formula & symmetry & functional & result & experimental value \\
\hline
PaPdPtZn & #129 & r2SCAN meta-GGA & ρ$_{calc}$ 13.36 g/cm^3; atomization energy per atom 5.06 eV atom⁻¹; DOS at E$_F$ 0.825 per eV per atom & - \\
KTlFe2O4 & R-3 & r2SCAN+U & calculated minimum direct energy gap 3.33 eV & - \\
CsNaLi$_2$(N$_3$)$_4$ & #12 & r2SCAN meta-GGA & atomic volume 14.7 A^3/atom & - \\
CaAuBi & #160 & r2SCAN meta-GGA & atomic volume 26.7 A^3/atom & CaAuBi (F-43m): volume 26.80 Å³/atom (diffraction) \\
LiCoH$_3$ & #221 & r2SCAN meta-GGA & atomic volume 6.7 A^3/atom & - \\
CaPdGe & #198 & r2SCAN meta-GGA & ρ$_{calc}$ 5.40 g/cm^3; DOS at E$_F$ 0.24 per eV per atom & - \\
SrMg$_2$CrN$_4$ & #121 & r2SCAN meta-GGA & net spin moment 0.00 μB per atom & - \\
MnAsO$_4$·H$_2$O & #15 & r2SCAN+U & net spin moment 0.00 μB per atom & - \\
Ca5Pt9B2 & R-3m & DFT (PBE) & net spin moment 0.00 μB per atom & - \\
LiLaTi2O6 & R32 & HSE06 hybrid DFT & atomic volume 11.1 A^3/atom & - \\
LiCoAl$_2$ & #136 & DFT (PBE) & net spin moment 0.00 μB per atom & - \\
AgMnO$_2$ & #12 & DFT (PBE) & atomic volume 12.9 A^3/atom & - \\
CoF$_3$ & #74 & r2SCAN+U & ρ$_{calc}$ 3.84 g/cm^3; energy relative to competing phases 13 meV/atom & CoF3 (hexagonal, R-3c): density 3.88 g/cm³ \\
V$_2$Fe$_7$Al$_3$ & #139 & DFT (PBE) & atomic volume 11.5 A^3/atom & - \\
Co$_4$BP$_3$ & #6 & r2SCAN meta-GGA & net spin moment 0.00 μB per atom & - \\
BaCdS$_2$ & #166 & HSE06 under pressure (with r2SCAN's cells and pressures) & HSE06 band gap volume deformation potential -4.14 eV; HSE06 volume deformation potential of the minimum direct band gap -5.22 eV & - \\